{"compound": "PbGePo2", "space_group": "R3m", "method": "r²SCAN+rVV10", "shear modulus [GPa]": 15, "Young's modulus of elasticity [GPa]": 38}
{"compound": "LaOSe", "space_group": "Cmce", "method": "an optimally tuned hybrid (PBE-based)", "tuned short-range exact-exchange mixing parameter [%]": 30.3, "Wannier function spread (tuning orbital) [Å²]": 2.63}
{"compound": "CuAs2O6", "space_group": "P-31m", "method": "PBEsol", "E_f [eV/atom]": -1.07}
{"compound": "Na2(N3)(OCN)", "space_group": "R3m", "method": "r²SCAN", "E_f [eV/atom]": -0.58}
{"compound": "cesium monoxide", "space_group": "P-62m", "method": "PBE", "mean atomic volume [Å^3/atom]": 32.6, "lab value": "Cs2O (R-3m): volume = 33.10 Å³/atom (diffraction)"}
{"compound": "Cs5S2Cl", "space_group": "P21/c", "method": "r²SCAN+rVV10", "mean atomic volume [Å^3/atom]": 39.5}
{"compound": "Cs3Co2Fe2O8", "space_group": "P2", "method": "r²SCAN+U", "mean atomic volume [Å^3/atom]": 19.2}
{"compound": "SrPbLu2O6", "space_group": "R3", "method": "r²SCAN", "magnetic moment per atom [μ_B/atom]": 0.00}
{"compound": "LiAuI3Br", "space_group": "Pc", "method": "HSE06", "computed band gap [eV]": 1.23}
{"compound": "YScS3", "space_group": "Pnma", "method": "HSE06", "magnetic moment per atom [μ_B/atom]": 0.00}
{"compound": "BaLu2NiO5", "space_group": "Immm", "method": "r²SCAN", "magnetic moment per atom [μ_B/atom]": 0.00}
{"compound": "Cs2KMnF6", "space_group": "I4/mmm", "method": "r²SCAN", "mean atomic volume [Å^3/atom]": 18.4}
{"compound": "Sr2MnAlO5", "space_group": "Ima2", "method": "r²SCAN+U", "E_f [eV/atom]": -2.98}
{"compound": "Na3Sc(BO3)2", "space_group": "P-1", "method": "r²SCAN", "mean atomic volume [Å^3/atom]": 11.0, "lab value": "Na3Sc(BO3)2 (P21/c): volume = 11.13 Å³/atom (153 K, diffraction)"}
{"compound": "SrAu2Ge2", "space_group": "P4/nmm", "method": "r²SCAN", "ρ [g/cm3]": 9.68, "cohesive energy [eV/atom]": 3.79, "DOS at the Fermi level [per eV per atom]": 0.354, "lab value": "SrAu2Ge2 (ThCr2Si2 type, I4/mmm): density = 9.89 g/cm³ (X-ray density, X-ray diffraction)"}
{"compound": "Co2RhSn", "space_group": "F-43m", "system": "compare: mixture", "method": "PBEsol against the same mixture", "formation energy with respect to competing phases (PBEsol) [meV per atom]": 185}
{"compound": "magnesium tetrahydroaluminate", "space_group": "P2", "system": "spin-unpolarized", "method": "vdW-DF-cx", "ρ [g/cm3]": 1.41, "lab value": "MgAl2H8 (P-3m1): density = 1.1 g/cm³"}
{"compound": "ordered Bi2Se1.5S1.5", "space_group": "P2_1/m", "system": "gap: HSE06, wavelength: 589, thickness: 500", "method": "r²SCAN+rVV10 with independent particles and HSE06's gap, at long wavelengths", "n(0) (IPA)": 3.68, "IPA birefringence Δn(0) in the static limit": 0.358}
{"compound": "GdPd", "space_group": "Pm-3m", "method": "r²SCAN", "B0 [GPa]": 93}
{"compound": "BaIn2Te4", "space_group": "Cccm", "method": "r²SCAN", "mean atomic volume [Å^3/atom]": 39.0}
{"compound": "KCr3Se2S3", "space_group": "C2/m", "method": "r²SCAN", "ρ [g/cm3]": 4.04, "cohesive energy [eV/atom]": 3.89}
{"compound": "Li2BeTiS4", "space_group": "I-4", "method": "r²SCAN", "magnetic moment per atom [μ_B/atom]": 0.00}
{"compound": "LiMn2CuAs2", "space_group": "P4/nmm", "method": "r²SCAN", "ρ [g/cm3]": 5.36, "cohesive energy [eV/atom]": 3.40}
{"compound": "Na2NiO2", "space_group": "C2/m", "method": "r²SCAN+rVV10", "mean atomic volume [Å^3/atom]": 11.4, "lab value": "Na2NiO2 (Cmc21): volume = 11.84 Å³/atom (diffraction)"}
{"compound": "K3W5O15", "space_group": "P4/mbm", "method": "r²SCAN", "remark": "the magnetic order is undecided", "largest atomic magnetic moment [μB]": 0.04, "volume magnetization μ0M [T]": 0.01, "Fermi-level spin polarization magnitude [%]": 18}
{"compound": "NaUO3", "space_group": "Pnma", "method": "r²SCAN+U", "largest atomic magnetic moment [μB]": 0.92, "volume magnetization μ0M [T]": 0.00, "ferromagnetic stabilization energy relative to the lowest competing magnetic order [meV per magnetic atom]": -11, "lab value": "ordered moment = 0.2 μB (for U, roughly, at a low temperature, by neutron diffraction, on a powder)"}
{"compound": "RbMnCl4", "space_group": "R-3", "method": "r²SCAN+U+rVV10", "shear modulus [GPa]": 12, "Young's modulus of elasticity [GPa]": 30}
{"compound": "Co2(PO4)F", "space_group": "C2/m", "method": "r²SCAN+U+rVV10", "computed minimum direct band gap [eV]": 3.34}
{"compound": "hexagonal yttrium(III) oxide", "space_group": "P-3m1", "method": "r²SCAN", "ρ [g/cm3]": 5.54, "decomposition energy (negative if stable) [meV per atom]": 55, "cohesive energy [eV/atom]": 7.17, "lab value": "Y2O3 (Ia-3): density = 5.01 g/cm³ (298 K); Y2O3 (cubic, Ia-3): cohesive energy = 7.2726 eV per atom (0 K)"}
{"compound": "Ba2Ni3Pd12Ag2", "space_group": "R-3m", "method": "r²SCAN", "magnetic moment per atom [μ_B/atom]": 0.25}
{"compound": "Ba3CrTe4Cl", "space_group": "P6322", "method": "a learned potential, which relaxed it where DFT didn't", "equilibrium volume predicted by a machine-learned interatomic potential [Å^3/atom]": 32.35, "ΔEf (MLIP-only relaxation) [eV/atom]": -1.629, "MLIP E_hull (MLIP-relaxed structure) [meV per atom]": 125}
{"compound": "Fe2Ir", "space_group": "Cmcm", "method": "r²SCAN", "E_f [eV/atom]": -0.16}